{"formula": "Ag2As2Ba", "sg": "I4/mmm", "case": "P = 4 GPa", "xc": "PBEsol", "volume [Å³ per atom]": 21.5, "expt.": "Ag2As2Ba (I4/mmm) at ambient pressure: volume 23.02 Å³/atom (295 K, diffraction)"}
{"formula": "InO4W", "sg": "Cmmm", "case": "+2% [010] uniaxial strain", "xc": "r2SCAN", "volume [Å³ per atom]": 12.3}
{"formula": "TiIr4Ge3", "sg": "I4/mmm", "xc": "HISS", "volume [Å³ per atom]": 14.2}
{"formula": "BInSb2", "sg": "P3m1", "xc": "PET-OMat-S (machine-learned potential)", "volume [Å³ per atom]": 25.1}
{"formula": "Au2U", "sg": "Cmmm", "case": "+1% (001) biaxial strain", "xc": "LDA", "volume [Å³ per atom]": 19.2, "expt.": "unstrained Au2U (P-3m1): volume 20.30 Å³/atom (diffraction)"}
{"formula": "La3Mg4Sr", "sg": "P4/mmm", "xc": "HISS", "volume [Å³ per atom]": 33.1}
{"formula": "BiI6InK2", "sg": "R3", "xc": "MACE-MPA-0 (machine-learned potential)", "volume [Å³ per atom]": 49.5}
{"formula": "AgCd6Sn", "sg": "P4/mmm", "xc": "r2SCAN", "volume [Å³ per atom]": 21.7}
{"formula": "wurtzite-kesterite Ag2S4SiZn", "xc": "HSE06", "volume [Å³ per atom]": 21.1}
{"formula": "Mn2NiPdSb2", "sg": "R3m", "case": "+2% (0001) biaxial strain", "xc": "MACE-MPA-0 (machine-learned potential)", "volume [Å³ per atom]": 19.2}
{"formula": "GeLi2PbS3Se", "sg": "Cmc2_1", "case": "Cm configuration, 39% heteroatomic pairs", "xc": "PBEsol", "volume [Å³ per atom]": 21.0}
{"formula": "Mg2AgAlSe4", "sg": "I-42m", "xc": "PBE0", "volume [Å³ per atom]": 25.5}
{"formula": "ordered AgIn0.5Ga0.5Se2", "sg": "P-3m1", "xc": "HSE06", "volume [Å³ per atom]": 26.0}
{"formula": "Ga3AlN2As2", "sg": "Pm", "xc": "r2SCAN", "volume [Å³ per atom]": 16.2}
{"formula": "ordered Cd0.375Zn0.625S0.75Se0.25", "sg": "P3m1", "xc": "Stillinger-Weber (force field)", "volume [Å³ per atom]": 22.3}
{"formula": "Te4VZr2", "sg": "P-1", "xc": "r2SCAN", "volume [Å³ per atom]": 26.7}
{"formula": "Ag5In2Sn2", "sg": "P-3m1", "case": "P = 0.5 GPa", "xc": "PBEsol", "volume [Å³ per atom]": 20.1}
{"formula": "NiRhV2", "sg": "Cmcm", "xc": "MACE-MPA-0 (machine-learned potential)", "volume [Å³ per atom]": 13.0}
{"formula": "InRuScTi", "sg": "P4mm", "xc": "r2SCAN", "volume [Å³ per atom]": 18.1}
{"formula": "Mo2NbSi2V3", "sg": "Pmm2", "case": "+1% [010] uniaxial strain", "xc": "HSE06", "volume [Å³ per atom]": 13.9}
{"formula": "Al2CoCu", "sg": "I4/mmm", "xc": "WC", "volume [Å³ per atom]": 12.1}
{"formula": "As2In3P", "sg": "I-4m2", "xc": "GFN1-xTB (tight binding)", "volume [Å³ per atom]": 27.5}
{"formula": "Ni4PdPtRu2", "sg": "Pmm2", "case": "-1% (010) biaxial strain", "xc": "PBEsol", "volume [Å³ per atom]": 12.2}
{"formula": "Co4GaMn3", "sg": "I4_1/amd", "xc": "PBEsol", "volume [Å³ per atom]": 11.1}